When CsGeBr3 in No. 62 is calculated with r²SCAN, the volume is 35 Å³ per atom.
We ran r2SCAN+D3(BJ)-ATM on In4GaP4As in I-4m2 (at 0.5 GPa) and found that its volume is 25 Å³ per atom.
When Cs5AgCl4 in No. 139 (uniaxially strained by +1.6% along [001], zero transverse strain) is calculated with r2SCAN+SOC, the energy relative to the unstrained cell is 0.949 meV/atom and the uniaxial stress, positive in tension is 0.407 GPa.
When GeSe (orthorhombic) is measured, the band gap is 1.2 eV (approximate value). We ran BEEF-vdW on GeSe in No. 166 (remark: doubtful: it relaxed to a cell whose proportions differ from the given one's by over 8%) and found that its computed band gap is 0.3 eV.
We ran vdW-DF-cx on Mn2As3P5 in P1 (remark: doubtful: it includes the strain energy of another functional's geometry) and found that its formation energy is -0.2 eV per atom.
We ran GGA-PBEsol on RuRhPt2 in No. 123 and found that its formation energy is 0.0 eV per atom.
We ran DFT-LDA on CdMg2S3 in I-4m2 and found that its bulk modulus is 64 GPa.
When PbPtO4 in I41md is calculated with DSH, the computed smallest direct gap is 2.607 eV.
Experiment gives MgZnO2 (alloy, P63mc) a band gap of 4.5 eV (film). When MgZnO2 in No. 164 (20 GPa) is calculated with PBE0, the computed smallest direct gap is 5.033 eV.
Measurements on SiC (R3m) at ambient pressure find a volume of 10.35 Å³/atom (diffraction). We ran MEAM (force field) on SiC in No. 44 (15 GPa) and found that its volume is 7 Å³ per atom.
We ran PET-MAD-S 1.6 (machine-learned potential) on In4P3Sb in No. 38 and found that its volume is 28 Å³ per atom.
We ran GGA-PBEsol on GaSb2BP4 in Pm and found that its volume is 21 Å³ per atom.
We ran r²SCAN on Rb4Pd2SeS3 in No. 8 and found that its mean distance from S to its 2 nearest neighbours is 2.395 Å and its mean distance from Se to its 2 nearest neighbours is 2.491 Å.
When Sn2PtS3Se3 in No. 8 is calculated with HSE, the computed band gap is 1.7 eV.
When BaZnOTe in No. 186 is calculated with GGA-PBEsol, the elastic constant C13 is 25.76 GPa, the elastic constant C33 is 67.46 GPa, the elastic constant C44 is 22.06 GPa, the Poisson's ratio (Hill average) is 0.293, the longitudinal speed of sound in a polycrystal is 3.702 km/s and the transverse speed of sound in a polycrystal is 2.005 km/s.
Experiment gives Ag2GeS3 (Cmc21) a band gap of 2.04 eV (powder, UV-vis diffuse reflectance). When Ag2GeS3 in No. 36 is calculated with vdW-DF2 (remark: doubtful: the gap is so narrow that the bands may be crossed or inverted), the computed band gap is 0.1 eV.
We ran PET-OMat-S (machine-learned potential) on AcZn2PAs3N in No. 8 and found that its volume is 22 Å³ per atom.
When WMoGe4 in No. 12 is calculated with r2SCAN-L, the density of states within about 0.2 eV of the Fermi level is 0.219 states/eV per atom.
We ran r²SCAN on Cs2Rb2OAt2 in No. 139 and found that its lowest optical phonon at the zone centre (negative if imaginary) is 27.12 cm⁻¹, its mean electronic relative permittivity is 3.030 and its long-wavelength refractive index (mean over directions) is 1.741.
When Cs2BaMg2S4 in No. 12 is calculated with PET-OMAD-S (machine-learned potential) (remark: without LO-TO splitting), the highest zone-center phonon frequency is 379 cm⁻¹.
When CSi3 in No. 12 is calculated with GGA-PBEsol, the density of states within about 0.2 eV of the Fermi level is 0.160 states/eV per atom.
When MnV2O4 in Fd-3m is calculated with PET-OMat-S (machine-learned potential) (remark: not the ground state), the lowest optical phonon at the zone centre (negative if imaginary) is 164.3 cm⁻¹.
We ran GGA-PBEsol on La7In in No. 225 and found that its density of states within about 0.2 eV of the Fermi level is 1.272 states/eV per atom, its shear modulus (Hill average) is 20.64 GPa, its Young's modulus (Hill average) is 51.71 GPa, its elastic constant C11 is 49.28 GPa, its elastic constant C12 is 27.63 GPa and its elastic constant C44 is 31.75 GPa.
When CaLa2Te3 in No. 164 (+1.8% shear deformation between [0001] and [1-100]) is calculated with AM05, the density of states within about 0.2 eV of the Fermi level is 0.439 states/eV per atom, the energy relative to the unstrained cell is 1.481 meV/atom and the shear stress is 0.803 GPa.